With DFT (r2SCAN), we obtain for K2Ta3Se9 (space group Amm2) a calculated bandgap of 0.00 eV. With r2SCAN+U, we obtain for Mo<sub>7</sub>O(P<sub>2</sub>O<sub>7</sub>)<sub>6</sub> (space group Pm) a ΔH<sub>f</sub> of -2.31 eV per atom. With the RPA on formation and cohesion (on PBEsol's orbitals), we obtain for sulvanite (Cu<sub>3</sub>VS<sub>4</sub>) a formation energy E<sub>f</sub> at the RPA level of -0.64 eV per atom and a RPA cohesive energy of 3.82 eV per atom. Calculations on defect chalcopyrite HgGa<sub>2</sub>S<sub>4</sub> (space group I-4) with r2SCANh yield a magnetic moment per atom of 0.00 μB per atom. Calculations on LaAlCl (space group P-3m1) with r2SCAN+rVV10 yield a magnetic moment per atom of 0.00 μB per atom. Calculations on RbCuBr4 (space group P21/c) with r2SCAN+rVV10 yield a magnetic moment per atom of 0.00 μB per atom. In experiments on Ag2CdGeS4 (Pmn21), the density is 4.8334 g/cm³ (orthorhombic, Pmn2_1, X-ray density). With DFT (r2SCAN), we obtain for Ag2CdGeS4 (space group Pmn21) a ρ of 4.77 g/cm^3, a formation energy ΔE<sub>cp</sub> relative to the most competing phases of -10 meV atom⁻¹ and a crystal binding energy relative to isolated atoms of 3.26 eV per atom. Calculations on CaFeSiO4 (space group Imma) with r2SCAN+U yield a magnetic moment per atom of 0.00 μB per atom. With DFT (PBE), we obtain for PbSbO2Cl (space group Cmcm) a magnetic moment per atom of 0.00 μB per atom. In experiments on Gd2Ni7 (phase not stated), the saturation moment per atom is 1.406 μB. Calculations on Gd2Ni7 (space group R-3m) with DFT (r2SCAN) yield a largest site-resolved magnetic moment of 7.12 μ_B, a magnetization of 1.17 T, a magnitude of the spin polarization at the Fermi level of 51 % and an energy gain of the FM state over the most stable alternative spin configuration of -30 meV per magnetic atom. With DFT (r2SCAN), we obtain for Li<sub>2</sub>BaPb (space group Pmmn) a calculated bandgap of 0.00 eV. With DFT (PBE), we obtain for YbTe (space group Fm-3m) a ΔH<sub>f</sub> of -1.52 eV per atom. Calculations on ordered K<sub>0.5</sub>Li<sub>0.5</sub>ScSe<sub>2</sub> (space group R-3m) with r2SCAN+rVV10 (remark: the crystal is unstable) yield a decomposition energy for Se(s) loss of 2.85 eV per Se atom. Calculations on NaBaGaH<sub>6</sub> (space group F-43m) with DFT (r2SCAN) yield a ΔH<sub>f</sub> of -0.27 eV per atom. With hybrid DFT (HSE06), we obtain for SrSnS3 (space group Pnma) a calculated direct gap E<sub>g</sub>^dir of 1.93 eV. Calculations on Fe<sub>2</sub>OF<sub>4</sub> (space group I4/mmm) with r2SCAN+U yield a ρ of 2.65 g/cm^3 and a formation energy ΔE<sub>cp</sub> relative to the most competing phases of 121 meV atom⁻¹. With DFT (PBEsol), we obtain for La2SbAs (space group R-3m) (compare: mixture) a GGA-PBEsol atomic volume of 30.94 Å3/atom and a formation energy calculated with the PBEsol functional of -1.383 eV per atom. Calculations on Cs<sub>3</sub>OCl (space group R-3) with an optimally tuned hybrid with spin-orbit coupling yield a calculated bandgap of 3.33 eV. With r2SCAN+U, we obtain for CeY2ScO6 (space group P-1) a ρ of 5.17 g/cm^3 and a formation energy ΔE<sub>cp</sub> relative to the most competing phases of 31 meV atom⁻¹. Calculations on Rb<sub>3</sub>Mo<sub>2</sub>NBr<sub>6</sub> (space group I4/mmm) with r2SCAN+U+rVV10 yield a ΔH<sub>f</sub> of -1.18 eV per atom. With DFT (PBE), we obtain for BaB<sub>2</sub>O<sub>3</sub>F<sub>2</sub> (space group P3) a ΔH<sub>f</sub> of -2.93 eV per atom. With DFT (r2SCAN), we obtain for V5Sb4 (space group I4/m) a ρ of 6.68 g/cm^3, a formation energy ΔE<sub>cp</sub> relative to the most competing phases of 65 meV atom⁻¹, a crystal binding energy relative to isolated atoms of 3.94 eV per atom and a DOS at E<sub>F</sub> of 0.31 per eV per atom. Calculations on Ba<sub>3</sub>InS<sub>4</sub>Br (space group P-43m) with hybrid DFT (HSE06) yield a calculated bandgap of 3.94 eV. With DFT (r2SCAN), we obtain for CdB2O4 (space group C2/c) a V/N of 10.6 Å3/atom. Calculations on LuCuBeP<sub>2</sub> (space group P-3m1) (spin-unpolarized) with DFT (r2SCAN) yield a ρ of 6.52 g/cm^3, a crystal binding energy relative to isolated atoms of 4.62 eV per atom and a DOS at E<sub>F</sub> of 0.09 per eV per atom. Calculations on VReF<sub>6</sub> (space group P4/mmm) (transition: Néel) with PBE+U linear response, Monte Carlo yield a Néel temperature from linear-response theory of 450 K. Calculations on Lu2BiO4I (space group P4mm) with optB86b-vdW yield a calculated direct gap E<sub>g</sub>^dir of 2.25 eV. With PBEsol+DMFT at 600 K with a fixed double counting, paramagnetic, we obtain for LiMgPdSn-type MnCoNiAl (double counting: fixed, kelvin: 600) a DMFT-calculated electronic gap of the paramagnet of 0.0 eV, a largest persistent on-site moment along one axis in the paramagnetic DMFT solution of 3.4 μ_B and a largest instantaneous local magnetic moment along one axis from DMFT of 3.58 μ_B. Calculations on Gd<sub>2</sub>ZnSb<sub>4</sub> (space group I-4m2) with DFT (r2SCAN) yield a largest site-resolved magnetic moment of 7.08 μ_B, a magnetization of 0.00 T, a magnitude of the spin polarization at the Fermi level of 0.0 % and an energy gain of the FM state over the most stable alternative spin configuration of -4 meV per magnetic atom. With hybrid DFT (HSE06), we obtain for MgBe(SO<sub>4</sub>)<sub>2</sub> (space group C2) a calculated direct gap E<sub>g</sub>^dir of 8.14 eV. Calculations on FrTlY<sub>2</sub>Te<sub>4</sub> (space group P2/m) with r2SCAN+rVV10 yield a calculated bandgap of 1.32 eV. Measurements on MgSb2O6 (P42/mnm) find a volume of 10.97 Å³/atom (diffraction). With DFT (PBE), we obtain for trirutile MgSb<sub>2</sub>O<sub>6</sub> a V/N of 11.7 Å3/atom.